Measurements on Ga2O3 (β, monoclinic, C2/m) find a formation enthalpy of -1089.1 kJ/mol. GGA-PBEsol gives α-Ga$_2$O$_3$ [R-3c, rhombohedral] an E$_{form}$ of -1.9 eV/atom.
GGA-PBEsol predicts that AlIn$_2$Ga$_3$Sb$_6$ [P31m, trigonal] has an E$_{form}$ of -0.1 eV/atom.
PET-MAD-S 1.6 (machine-learned potential) gives TaVN$_2$ [P-6, hexagonal] an E$_{form}$ of -1.3 eV/atom.
GGA-PBE predicts that SrHfCd$_4$Sb$_4$ [P2/m, monoclinic] (remark: doubtful: it includes the strain energy of another functional's geometry) has an E$_{form}$ of -0.2 eV/atom.
r²SCAN predicts that MnP-type RuP (remark: doubtful: it includes the strain energy of another functional's geometry) has an E$_{form}$ of -0.6 eV/atom.
GGA-PBE predicts that InGa$_6$As$_2$Sb$_5$ [R3m, rhombohedral] has an E$_{form}$ of -0.2 eV/atom.
When Mg2Y (P63/mmc) is measured, the formation enthalpy is -42.61 kJ/mol, or -0.1472 eV/atom (calorimetry). GGA-PBEsol gives C14 Mg$_2$Y [P6$_3$/mmc, hexagonal] an E$_{form}$ of -0.1 eV/atom.
GGA-PBEsol predicts that CdPbO$_2$ [P2$_1$/m, monoclinic] has an E$_{form}$ of -0.9 eV/atom.
r²SCAN gives EuGa$_4$ [I4/mmm, tetragonal] (remark: doubtful: it includes the strain energy of another functional's geometry) an E$_{form}$ of -0.5 eV/atom.
DFT-LDA predicts that CdZn$_5$S$_3$Se$_3$ [Cm, monoclinic] has an E$_{form}$ of -0.7 eV/atom.
r²SCAN gives HgIn$_2$Te$_4$ [I-42m, tetragonal] an E$_{form}$ of -0.4 eV/atom.
GGA-PBE predicts that CdMgZn$_2$O$_4$ [Pm, monoclinic] (remark: doubtful: it includes the strain energy of another functional's geometry) has an E$_{form}$ of -1.6 eV/atom.
PET-OMAD-S+D3(BJ) (machine-learned potential) gives AlB$_3$P$_4$ [P-43m, cubic] an E$_{form}$ of -0.2 eV/atom.
GGA-PBE predicts that SrMgInAg [I4/mmm, tetragonal] (remark: doubtful: it includes the strain energy of another functional's geometry) has an E$_{form}$ of -0.1 eV/atom.
GGA-PBEsol predicts that MnFeAl$_2$F$_{10}$ [C2/m, monoclinic] has an E$_{form}$ of -3.1 eV/atom.
PET-OMat-S (machine-learned potential) predicts that a two-dimensional (2D) nanosheet of PbSi$_4$C$_4$Sn [R3m, rhombohedral] (1 layer) (remark: doubtful: it includes the strain energy of another functional's geometry) has an E$_{form}$ of 0.0 eV/atom.
PET-OMat-S (machine-learned potential) predicts that YSc$_2$N$_3$ [Immm, orthorhombic] has an E$_{form}$ of -1.9 eV/atom.
r²SCAN gives WVS4 [P-6m2] (remark: doubtful: it includes the strain energy of another functional's geometry) an E$_{form}$ of -1.0 eV/atom.
PET-OMat-S+D3(BJ) (machine-learned potential) predicts that a sheet of Sb4S3SeTe2 [Pm] (1 layer) has an E$_{form}$ of -0.2 eV/atom.
PET-OMat-S (machine-learned potential) gives Pb3SSe2 [Immm] an E$_{form}$ of -0.6 eV/atom.
r²SCAN predicts that Na2ThF6 [P-62m] has an E$_{form}$ of -3.8 eV/atom.
When KF (Fm-3m) is measured, the formation enthalpy is -134.46 kcal/mol (rock-salt). PBE+D3(BJ) predicts that rock-salt KF (remark: doubtful: it includes the strain energy of another functional's geometry) has an E$_{form}$ of -2.8 eV/atom.
DFT-LDA gives AuHg$_3$O$_2$ [Pmma, orthorhombic] (remark: doubtful: it includes the strain energy of another functional's geometry) an E$_{form}$ of -0.2 eV/atom.
DFT-LDA predicts that Hf$_6$CN$_5$ [C2/m, monoclinic] (remark: doubtful: it includes the strain energy of another functional's geometry) has an E$_{form}$ of -2.0 eV/atom.
DFT-LDA gives a two-dimensional (2D) nanosheet of NbW$_3$Te$_4$Se$_4$ (remark: doubtful: it includes the strain energy of another functional's geometry) an E$_{form}$ of -0.3 eV/atom.
SevenNet-l3i5 (machine-learned potential) predicts that SnCuO$_2$ [P4mm, tetragonal] (remark: doubtful: it includes the strain energy of another functional's geometry) has an E$_{form}$ of -0.8 eV/atom.
PET-MAD-S 1.6 (machine-learned potential) predicts that ordered ThAs$_{0.25}$P$_{0.75}$ [Im-3m, cubic] has an E$_{form}$ of -1.2 eV/atom.
DFT-LDA gives WAs [I4$_1$md, tetragonal] an E$_{form}$ of 0.1 eV/atom.
GGA-PBEsol predicts that Ca2VTaO6 [P4/mmm] (remark: doubtful: it includes the strain energy of another functional's geometry) has an E$_{form}$ of -2.9 eV/atom.
SCAN gives ordered Ge$_{0.25}$Si$_{0.75}$ [Pmc2$_1$, orthorhombic] (remark: doubtful: it includes the strain energy of another functional's geometry) an E$_{form}$ of 0.0 eV/atom.
GGA-PBE gives WTiO$_4$ [Cmmm, orthorhombic] an E$_{form}$ of -2.4 eV/atom.
PET-OMAD-S (machine-learned potential) predicts that a two-dimensional (2D) nanosheet of Ti$_2$Te$_2$P [R-3m, rhombohedral] (1 layer) (remark: doubtful: it includes the strain energy of another functional's geometry) has an E$_{form}$ of -1.0 eV/atom.